{"formula": "hexagonal close-packed Os", "case": "pressure: 3 GPa", "xc": "PBE", "volume [Å3/atom]": 14.2, "experiment": "Os (P63/mmc) at ambient pressure: volume 13.99 Å³/atom (diffraction)"}
{"formula": "ZnGa2", "sg": "Fm-3m", "xc": "PBEsol", "remark": "doubtful", "average Fermi velocity [10⁵ m/s]": 13.17}
{"formula": "ZrNbSi", "sg": "No. 156", "xc": "r2SCAN", "orientation-averaged ρλ product [10⁻¹⁶ Ω m²]": 12.71, "in-plane ρ0 × λ (⊥ c) [10⁻¹⁶ Ω m²]": 10.41, "(ρλ)_c [10⁻¹⁶ Ω m²]": 22.74, "ν (Hill average)": 0.346, "longitudinal wave speed cL in a polycrystal [km/s]": 5.442, "polycrystalline shear wave velocity [km/s]": 2.639}
{"formula": "GaAl2N3", "sg": "No. 156", "xc": "PBEsol", "E_form [eV/atom]": -1.20}
{"formula": "half-Heusler TaFeSb", "xc": "PBEsol", "remark": "without LO-TO splitting", "highest-frequency Γ mode without LO–TO splitting [1/cm]": 278}
{"formula": "GaBAsSb", "sg": "No. 160", "case": "biaxially strained by +2.4% in the (0001) plane", "xc": "PBEsol", "compression modulus [GPa]": 69}
{"formula": "B2 CoAl", "sg": "Pm-3m", "xc": "rVV10", "volume [Å3/atom]": 11.7}
{"formula": "AgCuSn2", "sg": "P-3m1", "xc": "SevenNet-0 (machine-learned potential)", "frequency of the lowest Γ-point optical mode (negative values denote imaginary frequencies) [1/cm]": 73.49}
{"formula": "Ag", "xc": "PBEsol", "ρ(300 K) [μΩ cm]": 1.6, "experiment": "resistivity 1.59 μΩ cm (bulk)"}
{"formula": "MoSiC2", "sg": "No. 186", "xc": "PBEsol", "theoretical energy band gap [eV]": 0.00}
{"formula": "ordered AlP0.25Sb0.75", "sg": "No. 160", "case": "constrained to the Al4PAs3 lattice", "xc": "LAK", "theoretical Eg (direct) [eV]": 1.204}
{"formula": "ZrSiC2", "sg": "No. 156", "case": "under biaxial strain of -4.5% in the (0001) plane, other dimensions fixed", "xc": "PBEsol", "strain energy per atom [meV atom⁻¹]": 67.16, "direction-averaged in-plane stress σip (positive for tension) [GPa]": -19.61}
{"formula": "fluorite-type BaF2", "xc": "r2SCAN", "theoretical Eg (direct) [eV]": 7.454, "experiment": "smallest direct gap 11.0 eV (fluorite, single crystal, Γ15-Γ1 interband transition, above exciton peak, reflection spectra)"}
{"formula": "beta-cristobalite SiO2", "sg": "No. 122", "case": "biaxially strained by -1.5% in the (001) plane", "xc": "r2SCAN", "strain perpendicular to the (001) plane [%]": 0.525}
{"formula": "TaV2 Laves phase", "sg": "No. 227", "xc": "PBEsol", "E_form [eV/atom]": -0.11}
{"formula": "α-BeSO4", "xc": "PBEsol", "remark": "without LO-TO splitting", "highest-frequency Γ mode without LO–TO splitting [1/cm]": 1093}